First-principles data

formula, symmetry, system, method, remark, result, experiment
L12-ordered NiPd3, -, -, PET-OMat-S (machine-learned potential), without LO-TO splitting, highest zone-center phonon 222 cm⁻¹, -
wurtzite gallium antimonide, P63mc, hexagonal wurtzite as starting point, r2SCAN, -, formation energy -0.2 eV per atom, GaSb (F-43m): formation enthalpy -41.8 kJ/mol (298 K)
InGa3O6, R3, -, PBEsol+D3(BJ)+U, -, calculated smallest direct gap 1.944 eV, "In0.5Ga1.5O3 (alloy, monoclinic beta-Ga2O3 type (dominant), C2/m): band gap 4.55 eV (film)"
TiSnTe4, P3m1, -, PBE+D3(BJ), -, volume 28 Å³ per atom, -